Crystal	Symmetry	Case	Theory	Remark	Highest optical phonon frequency at Γ [1/cm]	expt.
CsRb2InBr3Cl	Pm	+1.6% biaxial strain in the (001) plane, other dimensions held	PBEsol	without LO-TO splitting	127	-
BaMgCu<sub>2</sub>P<sub>2</sub>	P-3m1, No. 164	under biaxial strain of +1% in the (11-20) plane	PET-MAD-S 1.6 (machine-learned potential)	without LO-TO splitting	267	-
NaRa<sub>2</sub>O<sub>6</sub>Br	Fm-3m, No. 225	under biaxial strain of -0.5% in the (001) plane	HSE06	without LO-TO splitting	672	-
MgBeZn<sub>2</sub>Te<sub>4</sub>	R3m, No. 160	under biaxial strain of -1.6% in the (10-10) plane	MACE-MPA-0 (machine-learned potential)	without LO-TO splitting	486	-
BaLaNi<sub>2</sub>P<sub>2</sub>	P-3m1, No. 164	constrained to the BaLaNi<sub>2</sub>As<sub>2</sub> lattice	r2SCAN	without LO-TO splitting	230	-
YNiB<sub>2</sub>	Amm2, No. 38	under 4 GPa pressure	r2SCAN	without LO-TO splitting	1043	-
SrTiN<sub>2</sub>	P4/nmm, No. 129	-	PBEsol	without LO-TO splitting	811	-
SeP2O6F2	P-3	-	HSE06+D3	without LO-TO splitting	1090	-
CaMgVI<sub>6</sub>	P312, No. 149	+2% (0001) biaxial strain, out-of-plane dimension fixed	MACE-MPA-0+D3(BJ) (machine-learned potential)	without LO-TO splitting	225	-
YTi<sub>2</sub>Mn<sub>3</sub>	P4/mmm, No. 123	-	r2SCAN	doubtful; without LO-TO splitting	224	-
Cu<sub>3</sub>In<sub>3</sub>SiSe<sub>8</sub>	P-4, No. 81	constrained to the Cu<sub>3</sub>Ga<sub>3</sub>SiSe<sub>8</sub> lattice	PBEsol	without LO-TO splitting	436	-
Al2SiTe	I-42d	-	PBEsol	without LO-TO splitting	464	-
BaAg<sub>2</sub>PtSi	I4mm, No. 107	-	PBEsol	without LO-TO splitting	351	-
HfTeH<sub>2</sub>	R-3m, No. 166	-	rVV10	without LO-TO splitting	1234	-
Fe<sub>3</sub>Ge	Fm-3m, No. 225	under biaxial strain of +2% in the (110) plane	MACE-MPA-0 (machine-learned potential)	without LO-TO splitting	246	-
VPt	P4/mmm, No. 123	-	HSE06	without LO-TO splitting	242	-
Ti<sub>4</sub>Zn	I4/mmm, No. 139	+2.4% (100) biaxial strain, out-of-plane dimension fixed	r2SCAN	without LO-TO splitting	223	-
Cd2AgZn	P4mm	-	PET-MAD-S 1.6 (machine-learned potential)	doubtful: it relaxed to a cell whose proportions differ from the given one's by over 8%; without LO-TO splitting	153	-
bismuth thiobromide	P6<sub>3</sub>mc, No. 186	-	rev-vdW-DF2	without LO-TO splitting	255	BiSBr (Pnma): highest zone-centre phonon 287 cm⁻¹ (at room temperature, by Raman spectroscopy, on crystals)
double perovskite Ba2ScNbO6	Fm-3m	at 8 GPa	PBEsol	without LO-TO splitting	845	-
In<sub>4</sub>N<sub>2</sub>PSb	P3m1, No. 156	-3% (0001) biaxial strain, out-of-plane dimension fixed	GAM	without LO-TO splitting	489	-
Fr<sub>5</sub>HBr<sub>4</sub>	I4/m, No. 87	-	PET-MAD-S 1.6 (machine-learned potential)	without LO-TO splitting	265	-
BaTiP2	R-3m	-	PBEsol	without LO-TO splitting	305	-
tetragonal SiS2	I-42d	-0.8% biaxial strain in the (001) plane	PBEsol	without LO-TO splitting	540	unstrained SiS2 (bulk chain structure of edge-sharing tetrahedra, Ibam): highest zone-centre phonon 630 cm⁻¹ (Raman)